Simulation summary

1. NpSi3 (P4/mmm), +2.4% biaxial strain in the (001) plane: WC net spin moment 0.0 μ_B/atom
2. Ba2ScFeO6 (#123), uud spin arrangement: BLYP net spin moment 0.1 μ_B/atom
3. VBSbO (#129), using the VBAsO cell parameters: hybrid DFT (HSE06) net spin moment 0.6 μ_B/atom
4. Ni2SbAsO8 (#44): mBEEF net spin moment 0.2 μ_B/atom
5. ZrCo5NiGe6 (#35), (010) biaxial strain, ε = -2%: DFT-PBEsol net spin moment 0.0 μ_B/atom
6. SrMoF6 (#166): MS-B86bl net spin moment 0.2 μ_B/atom
7. neptunium(III) bromide (NpBr3) (#176), (0001) biaxial strain, ε = +2.4%: DFT (r2SCAN) net spin moment 1.0 μ_B/atom
8. Rb2ReCl6 (#225): DFT (r2SCAN) net spin moment 0.3 μ_B/atom
9. CoPt3 (Pm-3m): DFT-PBEsol net spin moment 0.7 μ_B/atom; vs experimental value: saturation moment per atom 0.7 μB
10. Mn7Fe2O6 (C2/m): r2SCAN+rVV10 net spin moment 2.1 μ_B/atom
11. Fe2Pt3Ni7 (C2/m): DFT (r2SCAN) net spin moment 1.1 μ_B/atom
12. CaFeOTe (#63): GAM net spin moment 0.0 μ_B/atom
13. FeNbGe2 (#59), spiral magnetic structure, 90° turn angle: rev-vdW-DF2 net spin moment 0.0 μ_B/atom
14. Bi2RuFeO6 (#123): PBEsol+SOC net spin moment 0.6 μ_B/atom
15. HfFeIr2 (P4/mmm): DFT (LDA) net spin moment 0.4 μ_B/atom
16. V9O17 (P-1): DFT (LDA) net spin moment 0.4 μ_B/atom
17. Rb3RhO4 (#139), -3% [100] uniaxial strain, lateral dimensions fixed: DFT (r2SCAN) net spin moment 0.2 μ_B/atom
18. Fe2AlB2 MAB phase, shear strain of +3.6% between the [100] and [001] directions: DFT (r2SCAN) net spin moment 0.6 μ_B/atom; vs experimental value: unstrained Fe2AlB2 (orthorhombic Fe2AlB2 type, Cmmm): saturation moment per atom 0.5 μB (powder, SQUID magnetometry)
19. EuCuSF (#129): DFT-PBEsol net spin moment 1.8 μ_B/atom
20. Ti3Cu4 (#139): DFT (r2SCAN) net spin moment 0.1 μ_B/atom
21. ReAu3Cu (#15), (100) biaxial strain, ε = -1%: DFT-PBEsol net spin moment 0.2 μ_B/atom
22. Pt5Ni2 (I4/mmm): DFT (r2SCAN) net spin moment 0.4 μ_B/atom
23. VSb3Te8 (#166): r2SCAN+rVV10 net spin moment 0.1 μ_B/atom
24. Mn2Ga2Si (#164), (0001) biaxial strain, ε = -1%: DFT (LDA) net spin moment 0.6 μ_B/atom
25. TaFe4Hg (#216), using the TaFe4Zn cell parameters: TPSS net spin moment 1.0 μ_B/atom
26. GdCoSn2 (#65): DFT (r2SCAN) net spin moment 1.8 μ_B/atom
27. Rh3Ni2 (#166): optPBE-vdW net spin moment 0.2 μ_B/atom
28. FeNi8Cu2 (#12): DFT-PBEsol net spin moment 0.6 μ_B/atom
29. MnRh2In (#123), (001) biaxial strain, ε = -1%: DFT-PBEsol net spin moment 1.1 μ_B/atom
30. Sr2FeTaO6 (#123), (001) biaxial strain, ε = +3%: LAK net spin moment 0.5 μ_B/atom
31. Fe2CrCSn (#123), (001)-plane biaxial strain: +2%, cell clamped out of plane: r2SCAN+SOC net spin moment 1.1 μ_B/atom
32. Ca3FeRuSe8 (#160): AM05+U net spin moment 0.3 μ_B/atom